Calculated properties

Task: estimate the r2SCAN result for Cu3LiSSe (P21/m).
Answer: volume 19.5 Å³/atom

Task: estimate the r2SCAN+rVV10 result for chromic iodide (C2/m).
Answer: volume 34.3 Å³/atom

Task: estimate the r2SCAN result for Ca2CuF2O2 (I4/mmm).
Answer: volume 12.4 Å³/atom

Q: What does r2SCAN give for manganese tetraboride (Pnnm)?
A: The volume is 7.2 Å³/atom.
Experimentally, MnB4 (C2/m) has a volume of 7.33 Å³/atom (diffraction).

Q: What does r2SCAN give for B2Ba2Ir3 (P63/mmc) (nonmagnetic calculation)?
A: The volume is 18.0 Å³/atom.

Task: estimate the rev-vdW-DF2 result for Cl2FY (P63/mmc).
Answer: volume 21.2 Å³/atom

Task: estimate the r2SCAN+U result for Fe2O3 (I41/amd).
Answer: volume 11.2 Å³/atom
Experimentally, Fe2O3 (R-3c) has a volume of 10.06 Å³/atom (diffraction).

Q: What does r2SCAN give for AuBi3Ca5 (P63/mcm)?
A: The volume is 30.0 Å³/atom.

Q: What does r2SCAN give for KBeH3 (I4/mmm)?
A: The volume is 12.9 Å³/atom.
When KBeH3 (P21/c) is measured, the volume is 16.82 Å³/atom (diffraction).

Task: estimate the r2SCAN result for FeVO3 (R-3).
Answer: volume 10.0 Å³/atom

Task: estimate the PBE result for Ag2Cs2Te4Ti (P42/mcm).
Answer: volume 37.3 Å³/atom

Q: What does r2SCAN give for BCa2ClN2 (R-3m)?
A: The volume is 17.5 Å³/atom.
In experiments on BCa2ClN2 (Pnma), the volume is 16.94 Å³/atom (diffraction).

Q: What does r2SCAN+rVV10 give for Eu2Pd6P3 (P-62m)?
A: The volume is 17.4 Å³/atom.

Task: estimate the r2SCAN+U result for Cl5VW (Cm).
Answer: volume 24.4 Å³/atom

Task: estimate the r2SCAN result for Co3S4 (Fd-3m).
Answer: volume 15.1 Å³/atom
In experiments on Co3S4 (Fd-3m), the volume is 14.84 Å³/atom (diffraction).

Q: What does r2SCAN give for NaNO3 (Cc)?
A: The volume is 12.1 Å³/atom.
In the lab, NaNO3 (R-3c) shows a volume of 12.48 Å³/atom (293 K, diffraction).